Simulation summary

ZnSc<sub>8</sub>Hf<sub>7</sub>N<sub>16</sub> in R-3m
functional: r2SCAN
transparency bandwidth above the lowest plasmon energy: 0.61 eV
hyperbolic bandwidth: 0.00 eV
chroma C*: 65
CIELAB L*: 56
a* (CIE 1976 L*a*b*): 60
b* component in CIE L*a*b* color space: 26

forsterite (Mg2SiO4) in Pnma, (100) surface
functional: r2SCAN
surface energy γ: 1.20 J m-2

orthorhombic lanthanum chromite
functional: r2SCAN+U
E<sub>f</sub>: -3.20 eV/atom
measured: formation enthalpy = -1536 kJ/mol (298.15 K, from solid-state cell emf measured at 875-1175 K)

Pd5Cu2In2 in P42/mnm, spin-orbit: if heavy
functional: r2SCAN
electrical resistivity due to phonon scattering at 300 K in the direction of highest conductivity (r²SCAN plus any spin-orbit coupling correction): 5.03 micro-ohm cm
maximum-to-minimum directional resistivity ratio from r2SCAN with any spin-orbit coupling correction: 1.49
phonon-limited resistivity at 77 K from the Ziman formula (r2SCAN, including any spin-orbit correction): 1.17 micro-ohm cm
r2SCAN phonon-limited temperature coefficient of resistivity α at 300 K with any correction for spin-orbit coupling: 0.352 % per K
Drude transport lifetime τ<sub>tr</sub> at T = 300 K: 26.7 fs
unscreened plasma frequency ω<sub>p</sub> from the r²SCAN functional: 5.33 eV

ScHfZnGa<sub>3</sub>Al<sub>10</sub> in P4mm
functional: r2SCAN
intrinsic resistivity at 300 K: 19.3 micro-ohm cm

CaMg<sub>3</sub>Cu<sub>20</sub>CdZn<sub>15</sub> in R3m, wavelength: 633, thickness: 10
functional: r2SCAN
b* component in CIE L*a*b* color space: 3
chroma C*: 10
flat-surface solar absorptance: 21 %
visible light transmission (VLT) at 10 nm film thickness: 38 %
hyperbolic bandwidth: 0.00 eV
reflectance difference between polarizations at 633 nm: 10 points

RbTlNb2Mo2O12 in R3m
functional: G0W0 with spin-orbit coupling
theoretical band gap: 2.75 eV

Zn2HfTiN4 in Pc
functional: at 0 K, r2SCAN
maximum clamped Pockels coefficient r^S: 2.98 pm/V
maximum ratio of clamped n³r to the dielectric constant in the field direction: 3.67 pm/V
maximum clamped electro-optic figure of merit n³r: 53.3 pm/V

Ta2C in Pnnm
functional: r2SCAN, from the optical spectrum
conduction-electron plasma energy: 3.36 eV

Nb<sub>5</sub>MoSnTe in Pmm2
functional: r2SCAN+rVV10
calculated density: 9.36 g/cm³
cohesive energy: 5.99 eV/atom
density of states at the Fermi level: 0.383 per eV per atom

Be<sub>3</sub>P<sub>2</sub> in Pmma
functional: r2SCAN+rVV10
net spin moment: 0.00 Bohr magnetons per atom

Sc<sub>4</sub>SbTe<sub>3</sub> in I4/mmm
functional: r2SCAN+rVV10
elastic shear modulus: 37 GPa
modulus of elasticity: 95 GPa

Tl₂SrTiSe₄ in P2₁2₁2, No. 18
functional: r2SCAN+rVV10
dn_avg/dP: 54.16 10⁻³ per GPa
stress-optical constant C<sub>max</sub>: 41.84 per TPa
maximum acousto-optic figure of merit M<sub>2</sub> for longitudinal waves: 156.11 10⁻¹⁵ s³/kg
largest Brillouin scattering figure of merit n⁷p²/ρv: 2207 10⁻⁹ m² s/kg

As<sub>2</sub>O<sub>2</sub>S in P1
functional: HSE06
theoretical smallest valence-to-conduction band separation at the same k-point: 3.55 eV

Tb<sub>2</sub>OBr<sub>3</sub> (40-3) surface in C2/m
functional: r2SCAN+rVV10
surface energy γ: 0.19 J m-2

rock-salt GaN
functional: a thermal average over PBEsol's bands (fitted to HSE06's)
hole conductivity effective mass (HSE06 bands): 0.603 m_0

Mn<sub>3</sub>Ta<sub>2</sub>O<sub>8</sub> in C2/c, temperature: 300
functional: r2SCAN+U
remark: without scattering by spins
largest eigenvalue of κ<sub>lat</sub> (r2SCAN+U, phonon BTE, T = 300 K): 4.05 W/m-K
average lattice thermal conductivity of the isotopically pure crystal at 300 K (BTE, r2SCAN+U): 3.11 W/m-K
lattice thermal conductivity along the a axis at 300 K from the Boltzmann transport equation with r2SCAN+U: 2.54 W/m-K
κ<sub>lat</sub>,b (300 K, BTE, r²SCAN+U): 2.74 W/m-K
c-axis lattice thermal conductivity at 300 K from the Boltzmann transport equation with r2SCAN+U: 4.05 W/m-K

YBe2(BO3)2(OH)·H2O in P1
functional: HSE06 with spin-orbit coupling
difference between the direct and fundamental band gaps (HSE06+SOC): 0.07 eV
E<sub>g</sub>(HSE06) − E<sub>g</sub>(HSE06+SOC): 0.00 eV

Ta<sub>3</sub>O<sub>6</sub>N in Cm, gap: HSE06, wavelength: 193, period: 100, width: 30, height: 150
functional: an index that was given by hand
remark: with an index that was given by hand
WGP extinction ratio at λ = 193 nm: 62.9 dB
WGP transmittance T at λ = 193 nm: 28 %
real part of the film's complex refractive index at 193 nm: 2.21
thin-film extinction coefficient (k) at λ = 193 nm: 1.18

BaGeO3 in P63cm
functional: r2SCAN
net spin moment: 0.00 Bohr magnetons per atom

LiYGe<sub>2</sub>Se<sub>4</sub> in Cm
functional: r2SCAN with the gap of HSE06, with independent particles
maximum refractive index over all polarization directions at a wavelength of 1310 nm: 4.13

Li<sub>6</sub>Cd<sub>5</sub>SnSb<sub>4</sub> in I-4
functional: r2SCAN+rVV10
bulk modulus: 43 GPa

La<sub>3</sub>MnON<sub>4</sub> in I4/mcm
functional: r2SCAN+U
maximum magnetic moment on an individual atom: 1.60 Bohr magnetons
magnetic polarization J: 0.00 T
energy of the lowest non-ferromagnetic order relative to the ferromagnetic state: -18 meV per magnetic atom

Na<sub>3</sub>SrFe<sub>2</sub>(PO<sub>4</sub>)<sub>3</sub> in R-3c
functional: r2SCAN+U
maximum magnetic moment on an individual atom: 3.47 Bohr magnetons
magnetic polarization J: 0.00 T
energy of the lowest non-ferromagnetic order relative to the ferromagnetic state: -4 meV per magnetic atom